Simulation summary

[MACE-MPA-0 (machine-learned potential)] NaICl2 (P63/mmc) (remark: without LO-TO splitting): maximum zone-center phonon frequency (no LO-TO splitting) = 327 cm⁻¹
[HSE06+D3(BJ)] ordered In0.5Ga0.5S0.75Se0.25 (#160), +2% biaxial strain in the (0001) plane, other dimensions held (remark: without LO-TO splitting): maximum zone-center phonon frequency (no LO-TO splitting) = 322 cm⁻¹
[DFT (LDA)] CsBH4 (#216) (remark: without LO-TO splitting): maximum zone-center phonon frequency (no LO-TO splitting) = 2336 cm⁻¹; vs observed: CsBH4 (Fm-3m): highest zone-centre phonon = 2287 cm⁻¹ (powder, 295 K, Raman)
[DFT (r2SCAN)] Al3In3NP5 (#156), at 3 GPa (remark: without LO-TO splitting): maximum zone-center phonon frequency (no LO-TO splitting) = 540 cm⁻¹
[DFT (r2SCAN)] MnRb2CsO4 (#82) (remark: without LO-TO splitting): maximum zone-center phonon frequency (no LO-TO splitting) = 799 cm⁻¹
[DFT (r2SCAN)] Li2H4O2BrI (#25), -1% uniaxial strain along [001] (remark: without LO-TO splitting): maximum zone-center phonon frequency (no LO-TO splitting) = 3580 cm⁻¹
[PET-MAD-S 1.6 (machine-learned potential)] InZn2Mg4 (#166) (remark: without LO-TO splitting): maximum zone-center phonon frequency (no LO-TO splitting) = 250 cm⁻¹
[PET-OMat-S (machine-learned potential)] Sn2ZnPbSb4 (#82), at 4.5 GPa (remark: without LO-TO splitting): maximum zone-center phonon frequency (no LO-TO splitting) = 197 cm⁻¹
[DFT (r2SCAN)] ordered In0.5Al0.25Ga0.25As0.5Sb0.5 (#6) (remark: without LO-TO splitting): maximum zone-center phonon frequency (no LO-TO splitting) = 331 cm⁻¹
[PET-OMat-S (machine-learned potential)] Ba2Rh2Zn (R-3m), -2.4% biaxial strain in the (0001) plane (remark: without LO-TO splitting): maximum zone-center phonon frequency (no LO-TO splitting) = 227 cm⁻¹
[DFT-PBEsol] ordered Cd0.5Hg0.25Zn0.25Se0.75S0.25 (#25), +2.4% biaxial strain in the (001) plane (remark: without LO-TO splitting): maximum zone-center phonon frequency (no LO-TO splitting) = 264 cm⁻¹
[hybrid DFT (HSE06)] Ba2Sn3O8 (C2/m), +1.5% biaxial strain in the (001) plane (remark: without LO-TO splitting): maximum zone-center phonon frequency (no LO-TO splitting) = 627 cm⁻¹